Calculated properties

## diopside (CaMgSi2O6) (No. 15)
HSE06 results
calculated Eg (direct): 6.97 eV

## monoclinic NiP2, single point on the r2SCAN geometry
r2SCANh results
calculated Eg (direct): 1.18 eV
expt.: band gap 0.5 eV (monoclinic, polycrystal, thermal gap, extrapolated to 0 K, resistivity versus temperature)

## Ba2 Ga1 Te5 Y1 (No. 36), r2SCAN+rVV10 optimized structure
G₀W₀@HSE06 results
calculated Eg (direct): 1.63 eV
expt.: band gap 1.08 eV (powder, diffuse reflectance)

## rock-salt PbTe, r2SCAN+rVV10 optimized structure
DD-r2SCANH results
calculated Eg (direct): 1.19 eV
expt.: smallest direct gap 0.32 eV (rocksalt, 300 K, direct)

## α-AlH3
r2SCANh results
calculated Eg (direct): 3.80 eV
expt.: optical gap 3.72 eV (powder, UV-vis diffuse reflectance absorption edge)

## Bi1 I1 Se1 (No. 62), r2SCAN+rVV10 optimized structure
PBE0 results
calculated Eg (direct): 2.81 eV
expt.: Bi1 I1 Se1 (Pnma): smallest direct gap 1.39 eV (film, room-temperature photoluminescence peak)

## Ruddlesden-Popper Ba3Zr2S7 (No. 136)
r2SCAN0 results
calculated Eg (direct): 2.54 eV
expt.: band gap 1.28 eV (single crystal, 295 K, photoluminescence peak)

## H2 O7 Ti3 (No. 12), r2SCAN+rVV10 optimized structure
mTASK results
calculated Eg (direct): 4.25 eV
expt.: H2 O7 Ti3 (layered trititanate, C2/m): band gap 3.65 eV (nanostructure, UV-vis diffuse reflectance)